Simulation summary

According to DFT-r2SCAN, Zr2Al (space group #140) (-0.5% biaxial strain in the (001) plane) has a density of states within about 0.2 eV of the Fermi energy of 0.973 states/eV per atom, a strain-induced change in total energy of 0.333 meV atom⁻¹ and a half-trace of the in-plane stress tensor (compression negative) of -0.750 GPa.
At the TASK level, Sn2GeSeTe2 (space group #156) (+3% shear strain between [1-100] and [0001]) (remark: doubtful: the k-points may have missed a band edge, or a crossing of bands) shows a calculated E_g of 0.8 eV.
At the PBE+U level, K2V8O17 (space group #12) shows a unit cell dimension a of 15.70 Å, a cell parameter along the b axis of 3.867 Å, a lattice constant c of 11.94 Å and a β (conventional cell) of 96.10 degrees.
According to PET-MAD-S 1.6 (machine-learned potential), HfNb2Mo3N6 (space group #156) (+3% uniaxial strain along [1-100], other dimensions held) has a strain-induced change in total energy of 12.95 meV atom⁻¹ and a σ_uniaxial (tensile > 0) of 12.72 GPa.
According to DFT-PBE, HfGeO4 (space group #115) has an electron effective mass of 0.26 m_e.
At the optB86b-vdW level, 2H-WTe2 (space group P63/mmc) shows a Voigt–Reuss–Hill shear modulus of 33.30 GPa, a VRH Young's modulus of 78.48 GPa, an elastic stiffness constant C11 of 135.6 GPa, an elastic stiffness constant C12 of 26.52 GPa and an elastic stiffness constant C13 of 11.82 GPa. When WTe2 (Pmn21) is measured, the Young's modulus is 149.1 GPa (monolayer).
According to DFT-PBEsol, NiAs-type AlP (+1% biaxial strain in the (0001) plane) has a mean Fermi velocity ⟨v_F⟩ of 6.392 10⁵ m/s and a half-trace of the in-plane stress tensor (compression negative) of 2.018 GPa.
At the DFT-PBE level, ilmenite NaBiO3 (space group R-3) (at 1.5 GPa) shows a unit cell dimension a of 5.646 Å, a lattice constant c of 16.00 Å, a crystallographic density D_x of 6.317 g cm⁻³, a mean nearest-neighbour distance of 2.169 Å, a minimum first-shell coordination distance d_min of Bi of 2.122 Å and a largest Bi–ligand distance in the first coordination shell of 2.176 Å. In the lab, NaBiO3 (R-3) at ambient pressure shows a = 5.56, c = 16.02 Å (diffraction) and a density of 6.5 g/cm³ (given as relative density).
According to PBE+U, Na2Ca2V3O10 (space group #139) has a max. atomic spin moment m_s of 0.440 Bohr magnetons.
According to PBE+D3(BJ), SbTaC2 (space group #156) has a density of states within about 0.4 eV of the Fermi energy of 0.246 states/eV per atom.
According to MACE-MPA-0 (machine-learned potential), Cd2SnCuO4 (space group P4mm) (remark: doubtful: it relaxed to a cell whose proportions differ from the given one's by over 8%) has a formation energy of -1.0 eV/atom.
According to DFT (LDA), Ni2Ag3Cu2Ga (space group #47) (at 12 GPa) has a N(E_F) of 0.277 states/eV per atom.
According to PBEsol+D3(BJ), ordered AlSeCl0.5Br0.5 (space group #25) (-1.2% biaxial strain in the (001) plane) has a mean atomic volume of 21 A^3/atom.
At the DFT-PBE level, TiPtTe4 (space group #10) shows a net magnetization of 0.0 μB/atom.
According to optB86b-vdW, HfZrTiN3 (space group #15) has a calculated E_g of 0.0 eV.
According to r²SCAN+D3(BJ), In2SbBi (space group #99) has a density of states within about 0.2 eV of the Fermi energy of 0.232 states/eV per atom and a mean Fermi velocity ⟨v_F⟩ of 6.904 10⁵ m/s.
At the AM05 level, TiTaC (space group #74) (+0.75% biaxial strain in the (001) plane) (remark: doubtful: the average over energy may be far from the value at the Fermi level itself, and can even change the other way) shows a density of states within about 0.4 eV of the Fermi energy of 0.616 states/eV per atom.
At the HSE06@PBE level, SnC (space group P63mc) (-2.4% uniaxial strain along [1-100], other dimensions held) shows a calculated E_g of 1.7 eV.
According to DFT (LDA), CoTi2O4 (space group #227) has a calculated E_g of 0.0 eV.
According to DFT-PBE, α-CsCrCl3 (no spin) has a calculated E_g of 0.0 eV.
At the LAK level, RuW2NbO8 (space group #65) (+4.5% uniaxial strain along [001], other dimensions held) (remark: doubtful) shows a density of states within about 0.4 eV of the Fermi energy of 0.342 states/eV per atom.
At the DFT-HSE06 level, cubic BaTiO3 (space group Pm-3m) shows a calculated smallest direct gap of 3.225 eV. In experiments on it, the band gap is 3.41 eV (thermal gap from high-temperature equilibrium conductivity (above 600 C), conductivity minimum vs PO2).
According to PBE+D3(BJ), Ti2CO2 (space group #119) (on the lattice of Ge2CO2) has a mean nearest-neighbour distance of 1.855 Å and a ⟨d_NN⟩ (Ti site, 4-fold coordination) of 1.914 Å.
According to DFT-PBE, CdCu5O6 (space group #156) (on the lattice of MgCu5O6) has a density of states within about 0.4 eV of the Fermi energy of 0.962 states/eV per atom and a spin polarization near the Fermi level of -12.40 %.
According to DFT-HSE06, Pb3ZrTi2O9 (space group #65) has a calculated smallest direct gap of 3.320 eV.
According to rSCAN, Nb3Sn (space group Pm-3m) (at 6 GPa) has a density of states within about 0.2 eV of the Fermi energy of 0.922 states/eV per atom and a mean Fermi velocity ⟨v_F⟩ of 3.140 10⁵ m/s.
At the SevenNet-l3i5 (machine-learned potential) level, Ga3ScO6 (space group #146) shows a Voigt–Reuss–Hill shear modulus of 73.37 GPa, a VRH Young's modulus of 194.1 GPa, an elastic stiffness constant C11 of 314.9 GPa, an elastic stiffness constant C12 of 156.6 GPa, an elastic stiffness constant C13 of 110.3 GPa and an elastic stiffness constant C33 of 272.4 GPa.
According to DFT-PBEsol, BaMoS3 (space group #194) (+1.6% biaxial strain in the (11-20) plane) has a net magnetization of 0.3 μB/atom.
At the DFT-PBEsol level, Mg2TiGeO6 (space group #146) shows a calculated E_g of 3.3 eV.
According to DFT-PBE, Li2Cu2NCl (space group #71) (+0.5% biaxial strain in the (010) plane) has a direction-averaged hole mass m_h (harmonic mean) of 1.464 m_e.
At the SCAN level, TiN (space group #194) (on the lattice of MoN) shows a density of states within about 0.2 eV of the Fermi energy of 0.543 states/eV per atom.
According to DFT-PBE, ordered CsSn0.5Ge0.5I3 (space group #83) (-3% uniaxial strain along [100]) has a calculated smallest direct gap of 0.174 eV. In experiments on CsSn0.5Ge0.5I3 (alloy, R3m), the band gap is 1.5 eV (film, optical absorption).